{"formula": "IrPdCuGa", "sg": "F-43m", "xc": "rev-vdW-DF2", "remark": "without LO-TO splitting", "highest Γ-point phonon frequency [1/cm]": 207}
{"formula": "ordered Cd0.75Zn0.25Te0.5S0.5", "sg": "Pmm2", "xc": "DFT-r2SCAN", "m_e* [m_e]": 0.12}
{"formula": "L11 PtCu", "sg": "R-3m", "xc": "MS1", "average volume per atom [Å³ per atom]": 13.2}
{"formula": "Co5NiPt3", "sg": "P31m", "xc": "r2SCAN+rVV10", "theoretical bandgap energy [eV]": 0.00}
{"formula": "Hf3SSe4Te", "sg": "P3m1", "xc": "rVV10", "density of states N(E) averaged over approximately E_F ± 0.2 eV [states/eV per atom]": 0.203, "Voigt–Reuss–Hill shear modulus [GPa]": 21.65, "Young's modulus (Voigt–Reuss–Hill average) [GPa]": 53.66, "second-order elastic constant C11 [GPa]": 101.6, "second-order elastic constant C12 [GPa]": 20.29, "second-order elastic constant C13 [GPa]": 12.57}
{"formula": "Y2NaAgS4", "sg": "Pm", "xc": "DFT-PBEsol", "relative permittivity ε_r (electronic contribution, averaged over directions)": 6.268, "orientationally averaged refractive index in the long-wavelength limit": 2.504}
{"formula": "magnesium antimonate (MgSb2O6)", "sg": "P-31m", "measured": "MgSb2O6 (bystromite, P42/mnm): refractive index 1.885 (at 589 nm)", "xc": "HSE06+BSE", "real part of the complex refractive index at 589 nm with excitonic effects": 1.903}
{"formula": "CaO", "sg": "F-43m", "measured": "CaO (Fm-3m): volume 13.91 Å³/atom (diffraction)", "xc": "r2SCAN-L", "average volume per atom [Å³ per atom]": 17.7}
{"formula": "Sc6InAlN8", "sg": "R3m", "xc": "PET-OMat-S+D3(BJ) (machine-learned potential)", "bulk modulus [GPa]": 201}
{"formula": "Zr2FeAl3", "sg": "R-3m", "xc": "DFT-PBEsol", "total magnetic moment per atom [μ_B/atom]": 0.25}
{"formula": "titanium monofluoride (TiF)", "sg": "R-3m", "case": "6 GPa", "xc": "DFT (LDA)", "average volume per atom [Å³ per atom]": 11.6}
{"formula": "In3AlGa2Sb6", "sg": "P31m", "xc": "PET-MAD-S 1.6 (machine-learned potential)", "longitudinal acoustic velocity (polycrystalline average) [km s⁻¹]": 3.787, "speed of sound (shear waves, polycrystal) [km s⁻¹]": 2.111, "elastic Debye temperature θ_D [K]": 220.4}
{"formula": "Si6CSn2Ge3", "sg": "C2", "case": "under biaxial strain of +1.6% in the (001) plane", "xc": "SevenNet-0 (machine-learned potential)", "energy relative to the unstrained structure [meV per atom]": 3.561, "mean in-plane stress (negative in compression) [GPa]": 1.717}
{"formula": "Mg2CdHgTe4", "sg": "P3m1", "case": "+1% biaxial strain in the (0001) plane", "xc": "SevenNet-l3i5+D3(BJ) (machine-learned potential)", "average volume per atom [Å³ per atom]": 34.5}
{"formula": "BaMgPt2O6", "sg": "Amm2", "xc": "DD-r2SCANH", "theoretical bandgap energy [eV]": 2.34}
{"formula": "TaCo2Cu", "sg": "Immm", "xc": "DFT-r2SCAN", "average volume per atom [Å³ per atom]": 12.1}
{"formula": "CsCu2BiCl6", "sg": "R-3", "case": "1.5 GPa", "xc": "DFT-PBEsol", "average volume per atom [Å³ per atom]": 30.0}
{"formula": "SnGeSiO6", "sg": "P312", "xc": "r2SCAN+D3(BJ)-ATM", "lowest zone-centre optic mode frequency (negative when imaginary) [1/cm]": 217.1, "relative permittivity ε_r (electronic contribution, averaged over directions)": 3.824, "orientationally averaged refractive index in the long-wavelength limit": 1.956, "birefringence Δn (n_e − n_o)": -0.034}
{"formula": "NaLiZnSeS", "sg": "Cm", "xc": "DFT-PBEsol", "mean bond length at the Se site for 4-fold coordination [Å]": 2.490, "mean bond length at the S site for 4-fold coordination [Å]": 2.402}
{"formula": "Sc3GeO", "sg": "Pm-3m", "case": "in the Sc3SnO lattice", "xc": "DFT-r2SCAN", "mean nearest-neighbour (NN) spacing [Å]": 2.400, "average Ge-site bond length (12 nearest neighbors) [Å]": 3.135}
{"formula": "scandium(III) selenide (Sc2Se3)", "sg": "Pnma", "xc": "SevenNet-0 (machine-learned potential)", "remark": "without LO-TO splitting", "highest Γ-point phonon frequency [1/cm]": 244}
{"formula": "ZrNiGe half-Heusler", "xc": "GW (G0W0 from HSE06)", "theoretical lowest direct bandgap [eV]": 1.960}
{"formula": "YCd2PO6", "sg": "R-3", "xc": "DFT-PBEsol", "lowest zone-centre optic mode frequency (negative when imaginary) [1/cm]": 63.49, "relative permittivity ε_r (electronic contribution, averaged over directions)": 4.770, "orientationally averaged refractive index in the long-wavelength limit": 2.184, "birefringence Δn (n_e − n_o)": -0.062}
{"formula": "K2ZnS2", "sg": "Ibam", "measured": "optical gap 3.9 eV (powder, diffuse reflectance)", "xc": "DD-RSH-CAM", "theoretical bandgap energy [eV]": 4.88}